DFT results

MgSnN₂ (space group R3m) | PBEsol | volume 14.1 Å³/atom
InAlSb₂ (space group R3m), in the GaAlSb₂ lattice | PBEsol | average nearest-neighbor distance ⟨dNN⟩ 2.624 Å | average of the 4 shortest interatomic distances from the In site 2.710 Å
zinc-blende GaN (space group F4̄3m), +2.4% biaxial strain in (001), no Poisson relaxation | PBEsol | strain energy per atom 15.89 meV atom⁻¹ | avg. in-plane stress (+ = tension) 9.044 GPa
InGa₃S₄ (space group P3m1) | vdW-DF-cx | computed VBM–CBM gap 1.41 eV
Si₂CGe (space group P4̄m2) | PBEsol | volume 14.9 Å³/atom
Li₂MnF₅ (space group C2/c), uniaxially strained by +1% along [010] | PBEsol+U (remark: not the ground state) | maximum atom-resolved spin moment 3.695 Bohr magnetons
InGa₄As₅ (space group Imm2), +2% biaxial strain in (001), no Poisson relaxation | PBE | computed VBM–CBM gap 0.00 eV [experiment: Ga0.8In0.2As (alloy, F-43m): band gap 1.13 eV (film, 300 K, direct, epitaxial single crystal on (100) GaAs, n = 1e17 to 1e18 cm-3, electroreflectance)]
Hf₂Nb₂CN₃ (space group Pm), +1.5% (001) biaxial strain | r2SCAN | lattice parameter along the a axis 5.592 Å | unit cell dimension b 3.215 Å | unit-cell edge length c 5.515 Å | D_calc 10.68 g/cc | average nearest-neighbor distance ⟨dNN⟩ 2.211 Å | shortest bond length from N to its first coordination sphere 2.213 Å
SnWO5 (space group Pm), +3.6% uniaxial strain along [001] | PBEsol | strain energy per atom 3.325 meV atom⁻¹ | applied uniaxial stress (σ > 0 for tension) 2.283 GPa
AlCu (space group R3̄m), -0.5% (101̄0) biaxial strain | r2SCAN | D(E) averaged from about 0.2 eV below to about 0.2 eV above EF 0.298 states/eV per atom
Fe₂MnPtB₄ (space group Pm) | PBEsol | D(E) averaged from about 0.2 eV below to about 0.2 eV above EF 0.572 states/eV per atom | spin polarisation of the electronic states near the Fermi level -71.82 % | maximum atom-resolved spin moment 1.390 Bohr magnetons
KCdFeF₆ (space group Imma) | r2SCAN | net magnetic moment μ 0.00 μ_B/atom
NbW₃S₇Se (space group P3m1), uniaxially strained by -0.8% along [112̄0] | rev-vdW-DF2 | D(E) averaged from about 0.4 eV below to about 0.4 eV above EF 0.211 states/eV per atom | strain energy per atom 0.790 meV atom⁻¹ | applied uniaxial stress (σ > 0 for tension) -1.585 GPa
WO2 (space group R3m) | r2SCAN (remark: doubtful: it includes the strain energy of another functional's geometry) | total-energy difference E − E_P63/mmc 0.70 meV atom⁻¹
WTe₂, ultrathin sheet | SCAN | ionization potential 4.81 eV
SrTiO₃ (space group R3m) | PBEsol | volume 11.8 Å³/atom [experiment: SrTiO3 (Pm-3m): volume 11.85 Å³/atom (diffraction)]
Zr₃N₂O₃ (space group Cmc2₁) | HSE06@PBE | computed lowest direct bandgap 4.345 eV
rock-salt PbTe (space group Fm3̄m) | GFN1-xTB (tight binding) | bulk elastic modulus 96 GPa [experiment: bulk modulus 39.8 GPa]
HfTa₂C₃ (space group P3̄m1) | SevenNet-0 (machine-learned potential) | formation enthalpy -0.79 eV atom⁻¹
MgZn₂SSe₂ (space group P3̄m1) | r2SCAN | computed lowest direct bandgap 1.248 eV
YAgOS (space group I4̄m2), under 6 GPa | LAK | volume 17.7 Å³/atom
KLaPt₂Sb₂ (space group Pmm2), -1.5% biaxial strain in (001), no Poisson relaxation | PBE | average nearest-neighbor distance ⟨dNN⟩ 2.866 Å | shortest bond length from K to its first coordination sphere 3.429 Å | longest K–neighbour distance in the first coordination sphere 3.468 Å
Nb₂TiWO₈ (space group Cm), under 9 GPa | PET-OMat-S (machine-learned potential) | volume 13.0 Å³/atom
NbVO₅ (space group Pmn2₁) | PBE | hole conductivity effective mass (directional harmonic mean) 2.408 mₑ
Mn2Co4InAl (space group R-3m) | MACE-MPA-0 (machine-learned potential) | formation enthalpy -0.15 eV atom⁻¹
Sn4SiGe3 (space group P3m1), +1.5% biaxial strain in the (0001) plane | HSEsol (remark: doubtful: the step to a band edge, which was taken from another method's bands, may not hold here) | computed VBM–CBM gap 0.00 eV
B2 RuSi, [001], [110] shear strain component = +2.4% | PET-OMat-S (machine-learned potential) | frequency of the lowest Γ-point optical mode (negative values denote imaginary frequencies) 200.4 cm-1
SbVS₄ (space group P6₃/mmc), spins antiparallel between neighbouring (0001) planes | LDA (remark: doubtful: it includes the strain energy of another functional's geometry) | energy relative to the solution obtained from ferromagnetic initial spins 1.80 meV per V atom
simple cubic Bi (space group Pm3̄m) | TPSS | volume 34.5 Å³/atom [experiment: Bi (R-3m): volume 35.39 Å³/atom (diffraction)]
wurtzite GaAs (space group P6₃mc) | r²SCAN+rVV10 | volume 22.5 Å³/atom [experiment: GaAs (F-43m): volume 22.59 Å³/atom (diffraction)]
Al₃BN₄ (space group Pm) | PBE (remark: doubtful: it includes the strain energy of another functional's geometry) | formation enthalpy -1.16 eV atom⁻¹
Hf₂RuNi (space group P4/mmm), +2% (001) biaxial strain | PBE | volume 17.0 Å³/atom